DFT results

thortveitite-type Mg2As2O7 (C2/m), +1% biaxial strain in the (001) plane
functional: PBE0@PBE
calculated band gap Eg: 5.64 eV

MgCd (Pm-3m)
functional: r²SCAN
remark: doubtful
average vF: 12.86 10⁵ m/s

C₂SiV (P3m1), no spin
functional: GGA-PBEsol
electronic DOS in a window of about ±0.4 eV centered on the Fermi energy: 0.554 states/eV per atom

LiCuCl2 (R-3m)
functional: GGA-PBE
orientationally averaged effective hole mass (harmonic average): 2.035 mₑ

Zn2Bi (P6/mmm)
functional: GGA-PBE
V/N: 21.9 Å³ per atom

Ge₂Sn (P3̄m1)
functional: PET-OMAD-S (machine-learned potential)
ΔHf: 0.04 eV atom⁻¹

Au₂InNi (Pmmm)
functional: PET-OMat-S (machine-learned potential)
remark: without LO-TO splitting
ω_max(Γ): 163 cm⁻¹

CdMg₂Pb (F4̄3m), on the lattice of Li2CdPb
functional: revPBE
electronic DOS in a window of about ±0.2 eV centered on the Fermi energy: 0.369 states/eV per atom

BiH₃Mg₃ (Pm3̄m)
functional: GGA-PBEsol
ΔHf: 0.33 eV atom⁻¹

PtSe (F4̄3m)
functional: GGA-PBEsol
theoretical density: 10.28 g/cc
average nearest-neighbor distance: 2.432 angstrom
a-axis lattice constant: 5.616 angstrom
smallest separation between any platinum atom and another atom: 2.432 angstrom

Ti5Sn3 (P63/mcm), -1.2% biaxial strain in the (0001) plane
functional: GGA-PBE
calculated band gap Eg: 0.00 eV

Li₂S₄SnSr (I4̄2m)
functional: GGA-PBE
V/N: 22.8 Å³ per atom
experiment: volume = 21.94 Å³/atom (296 K, diffraction)